Calculated properties

| crystal | space group | system | method | remark | result | measured |
|---|---|---|---|---|---|---|
| Zr$_2$HfSiO$_8$ | No. 21 | - | GGA-PBEsol | - | formation energy from the elements -3.3 eV atom⁻¹ | - |
| InGa2AlO6 | Cm | - | PBE0@PBE | - | theoretical E$_{gap}$ 4.4 eV | - |
| cubic Rh$_2$CuO$_4$ | - | - | GGA-PBEsol | doubtful | electronic DOS in a window of about ±0.4 eV centered on the Fermi energy 0.653 states/eV per atom; spin polarization near E$_F$ -25.38 % | - |
| beta-CuCl | - | [1$\bar{1}$00] axis strained uniaxially by -2% | GFN1-xTB (tight binding) | without LO-TO splitting | highest Γ-point phonon frequency 257 cm^-1 | unstrained CuCl (F-43m): highest zone-centre phonon = 166 cm⁻¹ (4.2 K, inelastic neutron scattering) |
| Co$_3$NiSi$_8$ | No. 65 | +1.6% (010) biaxial strain | GGA-PBE | - | theoretical E$_{gap}$ 0.0 eV | - |
| ScIrSi3 | I4mm | - | GGA-PBE | - | min. optical phonon freq. at Γ (imag. as negative) 87.55 cm^-1 | - |
| GaIn$_2$Sc$_2$N$_5$ | No. 160 | [0001] axis strained uniaxially by +1% | GGA-PBEsol | - | theoretical minimum direct band gap 1.365 eV | - |
| hexagonal WSi$_2$ | No. 180 | (11$\bar{2}$0) plane strained biaxially by +2%, remaining dimensions unchanged | GGA-PBEsol | without LO-TO splitting | highest Γ-point phonon frequency 396 cm^-1 | WSi2 (I4/mmm): highest zone-centre phonon = 450 cm⁻¹ (film, Raman scattering) |
| In$_2$IrLi | No. 225 | - | GGA-PBEsol | doubtful | D$_{calc}$ 10.67 g/cc | - |
| Hf$_4$N$_4$SO | No. 8 | - | SevenNet-0+D3(BJ) (machine-learned potential) | - | Hill shear modulus 15.85 GPa; VRH Young's modulus 38.76 GPa; Poisson's ratio (Voigt–Reuss–Hill average) 0.223; polycrystalline longitudinal sound velocity 2.550 km/s; transverse elastic wave velocity in the polycrystal 1.522 km/s; Debye characteristic temperature from elastic data 185.2 K | - |
| Ti2Si3C5 | P3m1 | -0.5% uniaxial strain along [0001] | HSE | - | theoretical minimum direct band gap 2.122 eV | - |
| Al$_2$ZnO$_4$ spinel | No. 227 | - | SevenNet-l3i5 (machine-learned potential) | without LO-TO splitting | highest Γ-point phonon frequency 747 cm^-1 | highest zone-centre phonon = 758 cm⁻¹ (single crystal, Raman) |
| wurtzite AlP | P63mc | +3% uniaxial strain along [11-20] | LDA | - | theoretical E$_{gap}$ 1.4 eV | unstrained AlP (F-43m): band gap = 2.45 eV (300 K, indirect absorption edge) |
| AlV$_2$O$_4$ | No. 141 | -1.5% (001) biaxial strain | GGA-PBE | - | length of lattice vector a 5.760 Å; unit-cell edge length c 8.434 Å; D$_{calc}$ 4.579 g/cc; average nearest-neighbor distance 1.856 Å; smallest first-neighbour distance of oxygen 1.779 Å; longest O bond length in the first coordination shell 1.779 Å | - |
| Sn$_2$CGe | No. 156 | - | SevenNet-0 (machine-learned potential) | doubtful: it relaxed to a cell whose proportions differ from the given one's by over 8% | min. optical phonon freq. at Γ (imag. as negative) 57.20 cm^-1 | - |
| TiSnBa$_2$O$_6$ | No. 38 | - | rigid-ion Morse (force field) | doubtful | volume 13 A^3/atom | - |
| MgSrTe$_4$ | No. 14 | - | GGA-PBE | - | D$_{calc}$ 4.922 g/cc; average nearest-neighbor distance 2.921 Å; length of lattice vector a 7.633 Å; lattice parameter b 7.389 Å; unit-cell edge length c 7.468 Å; cell angle beta (conventional cell) 94.50 deg | - |
| TlAsO$_4$ | No. 82 | - | PBE+D3 | - | hole effective mass (harmonic mean over directions) 5.008 m0 | - |
| Pb$_5$C$_4$Ge | No. 160 | - | r2SCAN+rVV10 | - | electronic DOS in a window of about ±0.2 eV centered on the Fermi energy 0.183 states/eV per atom | - |
| LuLiRb$_2$Cl$_6$ | No. 166 | - | HSE | - | theoretical minimum direct band gap 6.650 eV | - |
| GeSi$_5$N$_8$ | No. 6 | [001] axis strained uniaxially by -2.25% | GGA-PBE | - | length of lattice vector a 7.730 Å; lattice parameter b 2.964 Å; unit-cell edge length c 7.567 Å; D$_{calc}$ 3.559 g/cc; average nearest-neighbor distance 1.742 Å; smallest first-neighbour distance of germanium 1.804 Å | - |
| Sn$_3$S$_2$Se$_4$ | No. 12 | - | PBE+D3(BJ) | - | average distance from the Sn site to its 6 nearest neighbors 2.682 Å | - |
| CoRh | No. 166 | under uniaxial strain of +2% in the [11$\bar{2}$0] direction, other dimensions fixed | GGA-PBE | - | electronic DOS in a window of about ±0.2 eV centered on the Fermi energy 1.490 states/eV per atom; average Fermi velocity 3.403 10⁵ m/s; spin polarization near E$_F$ -35.08 %; largest local magnetic moment (spin contribution) 1.939 μB; energy relative to the unstrained structure 5.705 meV atom⁻¹; stress along the uniaxial loading direction (positive for tension) 7.067 GPa | - |
| BiIn3O6 | R3 | +2.4% biaxial strain in the (11-20) plane | MACE-MPA-0 (machine-learned potential) | - | volume 14 A^3/atom | - |
| Nb2CN | P4/nmm | -2.4% uniaxial strain along [001], other dimensions held | r²SCAN | - | electronic DOS in a window of about ±0.2 eV centered on the Fermi energy 0.399 states/eV per atom; stress along the uniaxial loading direction (positive for tension) -17.99 GPa | - |
| AlYLa$_2$O$_6$ | No. 123 | - | BLYP | - | theoretical minimum direct band gap 1.982 eV | - |
| SnSi$_5$C$_6$ | No. 8 | under uniaxial strain of +1.5% in the [001] direction, other dimensions fixed | GFN1-xTB (tight binding) | - | theoretical minimum direct band gap 2.815 eV | - |
| MoWTe$_4$ | - | two-dimensional structure | GGA-PBE | - | electron work function 4.5 eV | - |
| AlInN$_2$ | No. 156 | (0001) plane strained biaxially by +4.5%, remaining dimensions unchanged | PBEsol+D3(BJ) | - | theoretical minimum direct band gap 0.694 eV | Al0.5In0.5N (alloy, wurtzite, P63mc): optical gap = 2.56 eV (film, sputtered on sapphire, degenerate n-type 10^20-10^21 cm-3, Burstein-Moss shifted) |
| famatinite AlGa$_3$As$_4$ | - | under uniaxial strain of +3% in the [100] direction, other dimensions fixed | rev-vdW-DF2 | - | electron effective mass 0.03 m0 | - |
| PbInPtNa | No. 216 | - | PET-OMat-S (machine-learned potential) | - | bulk modulus B 62 GPa | - |
| SnPbS$_2$ | No. 123 | lattice fixed to that of PbSnSe$_2$ | LDA | doubtful | C$_{44}$ 23.35 GPa; Poisson's ratio (Voigt–Reuss–Hill average) 0.204; polycrystalline longitudinal sound velocity 3.664 km/s; transverse elastic wave velocity in the polycrystal 2.235 km/s; Debye characteristic temperature from elastic data 246.8 K | - |